Calculated properties

- Cu2AuBr8 [C2/m]: r2SCAN+U+rVV10 mean atomic volume 30.0 Å^3/atom
- TaWMn₄ [#164]: r2SCAN total magnetic moment per atom 0.00 Bohr magnetons per atom
- TiMn₃ [#8]: r2SCAN 3d-projected electron count per Ti site in the occupied bands 2.9, centre of gravity of the occupied Ti 3d states with respect to the Fermi energy -1.49 eV, 3d-projected electron count per Mn site in the occupied bands 5.7, centre of gravity of the occupied Mn 3d states with respect to the Fermi energy -2.75 eV
- ScFeGeH [#129]: r2SCAN shortest Sc–H bond length 2.12 angstrom, shortest Fe–Ge bond length 2.46 angstrom
- CaYRhGe₂ [#12]: r2SCAN electric field gradient (EFG) V_zz at rhodium nuclei 5.30 ×10²¹ V/m², η of the EFG at Rh 0.35
- GdTeAt [#59]: r2SCAN+rVV10 calculated bandgap 1.67 eV
- Cs₃Tl₃CdCl₈ [#166]: r2SCAN+rVV10 effective mass of holes in the a–b plane 2.7 mₑ, hole eff. mass (c direction) 1.6 mₑ
- BaIn₂Ge₂ [#139]: r2SCAN mean imaginary dielectric constant ε₂ due to interband transitions at wavelengths of 800 to 2500 nm 9.3
- CdGa₂TeO₆ [#15]: r2SCAN mean atomic volume 13.1 Å^3/atom
- NbCo₂Ir [#123]: r2SCAN unsigned quadrupole coupling constant (QCC) of Co 22.1 MHz, highest zero-field quadrupole resonance frequency of the Co nuclei 4.63 MHz
- SrYIn₆ [#123]: r2SCAN mean Bader basin volume V_Bader of Sr 18.9 Å³, mean Bader basin volume V_Bader of Y 17.7 Å³, mean Bader basin volume V_Bader of In 28.8 Å³
- LuBi₂O₄I [#123]: r2SCAN effective mass of holes in the a–b plane 0.49 mₑ
- Na₂AcNpCl₈ [#10]: r2SCAN+rVV10 total magnetic moment per atom 0.33 Bohr magnetons per atom
- Ge₂ICl₃ [#12]: r2SCAN+rVV10 centre of gravity of the occupied Cl 3p states with respect to the top of the valence band -2.79 eV
- PtGe [P63/mmc]: r2SCAN formation energy from the elements -0.44 eV per atom; vs observed: PtGe (Pnma): formation enthalpy -91 kJ/mol (by direct synthesis calorimetry)
- BaIn₂F₈ [#12]: r2SCAN shifted to the HSE06 gap long-wavelength index of refraction 1.58, high-frequency relative permittivity 2.49, n at 589 nm 1.59, static electronic birefringence 0.017, birefringence Δn at 589 nm 0.018, Abbe number V_d 78
- Li₃Pb₂NpS₆ [#12]: r2SCAN shifted to the HSE06 gap calculated optical absorption onset relative to E_g 0.11 eV, direct absorption edge (α = 10 μm⁻¹) 2.19 eV, direct absorption coefficient at 589 nm 6.3 per μm, ideal PCE at 0.5 μm absorber thickness (direct transitions only) 28.1 %
- YPdAuZn [#160]: r2SCAN mean Bader basin volume V_Bader of Y 15.1 Å³, mean Bader basin volume V_Bader of Pd 22.1 Å³, mean Bader basin volume V_Bader of Au 25.5 Å³, mean Bader basin volume V_Bader of Zn 14.6 Å³
- Na₅WO₄N [#36]: r2SCAN m_e* 2.20 mₑ
- CsCe(CO₃)₂ [#15]: r2SCAN+U mean Bader basin volume V_Bader of Cs 34.0 Å³, mean Bader basin volume V_Bader of Ce 18.0 Å³, mean Bader basin volume V_Bader of C 3.2 Å³, mean Bader basin volume V_Bader of O 16.2 Å³
- Nb₅AlAs₂ [#140]: r2SCAN G 103 GPa, Young's modulus 261 GPa, Poisson ratio 0.27, calculated density 7.99 g/cc, bulk modulus 185 GPa, A^U 0.08
- K₂TlTe₂ [#72]: r2SCAN+rVV10 bandwidth of hyperbolic dispersion 0.24 eV, mean imaginary dielectric constant ε₂ due to interband transitions at wavelengths of 800 to 2500 nm 1.8
- VNiRh6 [I4/mmm]: r2SCAN intensity reflection coefficient at 450 nm 75 %, intensity reflection coefficient at 550 nm 76 %, intensity reflection coefficient at 633 nm 77 %, intensity reflection coefficient at 650 nm 77 %
- Ru₄H₃BC₁₂O₁₂ [#8]: r2SCAN+rVV10 mean Bader basin volume V_Bader of Ru 15.3 Å³, mean Bader basin volume V_Bader of H 8.8 Å³, mean Bader basin volume V_Bader of B 6.8 Å³, mean Bader basin volume V_Bader of C 10.3 Å³, mean Bader basin volume V_Bader of O 19.4 Å³
- Ti₅Rh₆Cu [#71]: r2SCAN shortest Ti–Rh bond length 2.57 angstrom, shortest Rh–Cu bond length 2.73 angstrom
- Tl2SeO4 [Pnma]: r2SCAN 44 component of the elastic stiffness tensor in Voigt notation 6.0 GPa, 55 component of the elastic stiffness tensor in Voigt notation 6.7 GPa, 66 component of the elastic stiffness tensor in Voigt notation 9.1 GPa
- RuBi₄Cl₂ [#87]: r2SCAN+rVV10 shifted to the HSE06 gap long-wavelength index of refraction 3.37, high-frequency relative permittivity 11.4, n at 589 nm 4.06, static electronic birefringence 0.147, birefringence Δn at 589 nm 0.291, direct absorption edge (α = 1 μm⁻¹) 1.42 eV
- RhAuSn₄ [#123]: r2SCAN N(E_F) with SOC 0.35 per eV per atom
- La₂MgPt₃Al₄ [#115]: r2SCAN N(E_F) with SOC 0.59 per eV per atom, cohesive energy with SOC 4.90 eV per atom
- K₄Nb₂Si₈O₂₃ [#2]: r2SCAN electron effective mass for density of states calculations 16 mₑ, effective conduction band density of states (300 K) 1.7e+21 cm⁻³, CB1–CB2 separation 0.05 eV, hole mass 17 mₑ, hole DOS effective mass 12 mₑ, N_v at 300 K 1e+21 cm⁻³
- In₂AlSbSe₆ [#15]: r2SCAN+rVV10 mean Bader charge on indium atoms 1.13 e, mean Bader charge on aluminum atoms 2.20 e, mean Bader charge on antimony atoms 1.05 e, mean Bader charge on selenium atoms -0.92 e
- ErNi₁₀Si₂ [#129]: r2SCAN bandwidth of hyperbolic dispersion 0.00 eV, mean imaginary dielectric constant ε₂ due to interband transitions at wavelengths of 800 to 2500 nm 49